Cr5Si3 (I4/mcm): theory against experiment

Lattice constant c
- calculated, PBEsol: 4.53 Å
- calculated, r²SCAN: 4.637 Å
- calculated, rev-vdW-DF2: 4.559 Å
- calculated, r2SCAN+rVV10: 4.621 Å
- calculated, r2SCAN-L: 4.588 Å
- calculated, vdW-DF-cx: 4.542 Å
- calculated, r2SCANh: 4.698 Å
- calculated, RPBE: 4.611 Å
- calculated, BLYP: 4.648 Å
- calculated, LDA: 4.491 Å
- calculated, PBE: 4.58 Å
- calculated, LAK: 4.719 Å
- calculated, HSE06: 4.664 Å
- calculated, PBE0: 4.686 Å
- lab: 4.636 Å (tetragonal, X-ray diffraction)
- lab: 4.65 Å (T1 tetragonal)
- lab: 4.64 Å (tetragonal)

Formation energy
- calculated, MACE-MPA-0 (a learned potential that was trained on PBE), at its own relaxed structure and not DFT's: -0.308 eV/atom
- calculated, RPBE: -0.271 eV/atom
- calculated, BEEF-vdW: -0.285 eV/atom
- calculated, rev-vdW-DF2: -0.283 eV/atom
- calculated, optB88-vdW: -0.206 eV/atom
- calculated, r2SCAN+D4: -0.223 eV/atom
- calculated, MS2: -0.125 eV/atom
- calculated, revPBE: -0.28 eV/atom
- calculated, r²SCAN: -0.19 eV/atom
- calculated, PBE0: -0.019 eV/atom
- calculated, PBE: -0.303 eV/atom
- calculated, B3LYP: 0.085 eV/atom
- calculated, PBEsol: -0.365 eV/atom
- calculated, LDA: -0.362 eV/atom
- lab: -64 kcal/mol, or -0.347 eV/atom (formation enthalpy, 298 K)
- lab: -270 kJ/mol, or -0.35 eV/atom (formation enthalpy)
- lab: -50.5 kcal/mol, or -0.274 eV/atom (formation enthalpy, 298 K)

Band gap
- calculated, PBE: 0.00 eV
- calculated, PBEsol: 0.00 eV
- calculated, r²SCAN: 0.00 eV
- lab: 0 eV (metallic, no gap)

Volume
- calculated, PET-OMat (a learned potential that was trained on PBE), at its own relaxed structure and not DFT's: 11.77 Å³/atom
- calculated, BLYP: 12.23 Å³/atom
- calculated, HSE06: 13.56 Å³/atom
- calculated, r2SCAN+D4: 12.03 Å³/atom
- calculated, PBE0: 13.52 Å³/atom
- calculated, B3LYP: 13.91 Å³/atom
- calculated, LDA: 11.15 Å³/atom
- calculated, r²SCAN: 12.19 Å³/atom
- calculated, revPBE: 11.94 Å³/atom
- calculated, PBE: 11.77 Å³/atom
- calculated, PBEsol: 11.43 Å³/atom
- calculated, optB86b-vdW: 11.63 Å³/atom
- calculated, HSEsol: 13.03 Å³/atom
- calculated, r2SCAN+rVV10: 12.07 Å³/atom
- lab: 12.18 Å³/atom (diffraction)

Lattice constant a
- calculated, rVV10: 9.099 Å
- calculated, optB86b-vdW: 9.037 Å
- calculated, PBE0: 9.608 Å
- calculated, vdW-DF2: 9.211 Å
- calculated, revPBE: 9.11 Å
- calculated, r2SCAN+D4: 9.133 Å
- calculated, LDA: 8.913 Å
- calculated, r2SCAN+D3: 9.133 Å
- calculated, PBE: 9.07 Å
- calculated, vdW-DF3-opt2: 9.031 Å
- calculated, BLYP: 9.175 Å
- calculated, r²SCAN: 9.172 Å
- calculated, PBEsol: 8.984 Å
- calculated, HSE06: 9.645 Å
- lab: 9.188 Å (T1 tetragonal)
- lab: 9.16 Å (tetragonal)
- lab: 9.17 Å (tetragonal, X-ray diffraction)
- lab: 9.19 Å (tI32)

Density
- calculated, PBE: 6.07 g/cm³
- calculated, r²SCAN: 5.86 g/cm³
- calculated, PBEsol: 6.25 g/cm³
- lab: 5.84 g/cm³ (tetragonal)